Ag$_{2}$CdSiSe$_{2}$S$_{2}$ (C2), (101) surface; r2SCAN; surface energy: 0.39 J/m2
Cu5Nb4O12 (C2/m), neutral O vacancy; r2SCAN; vacancy-induced change in total magnetic moment: -2 Bohr magnetons
Nb20Co3Pt6Si (Pm); r2SCAN; density: 10.87 g/cc; E$_{compound}$ − E$_{competing}$ phases: 45 meV atom⁻¹; cohesion energy: 6.45 eV/atom; density of states at the Fermi energy: 0.73 per eV per atom
ScCoGe (P$\bar{6}$2m); r2SCAN; V/N: 15.6 Å³ per atom
FeSn$_{2}$ (iron distannide) (I4/mcm); r2SCAN; largest local moment: 2.51 Bohr magnetons; J$_{s}$: 0.00 T; abs(P(E$_{F}$)): 0.00 %; E(lowest non-FM order) − E(FM): -63 meV per magnetic atom [experiment: ordered moment = 1.6 μB (tetragonal, for Fe, neutron diffraction)]
Na4RhH5 (I4/m); r2SCAN+rVV10; V/N: 12.0 Å³ per atom
YSc$_{4}$O$_{6}$ (Cmcm), (013) surface; r2SCAN; surface energy: 1.13 J/m2
Cs$_{6}$Li$_{6}$Sc$_{47}$In$_{37}$Te$_{96}$ (P$\bar{3}$m1), spin-paired calculation; r2SCAN+rVV10; V/N: 30.5 Å³ per atom
Ti$_{12}$In$_{5}$C$_{8}$ (P$\bar{6}$m2); r2SCAN; E$_{f}$: -0.84 eV/atom
In2V2O7 (C2/m); r2SCAN+U; E$_{f}$: -2.20 eV/atom
ZrMo$_{2}$O$_{8}$ (zirconium molybdate) (P4/nnc); r2SCAN; V/N: 15.0 Å³ per atom [experiment: ZrMo2O8 (C2/c): volume = 13.00 Å³/atom (diffraction)]
Na3SbO (P21), (001) surface; r2SCAN+rVV10; surface energy: 0.54 J/m2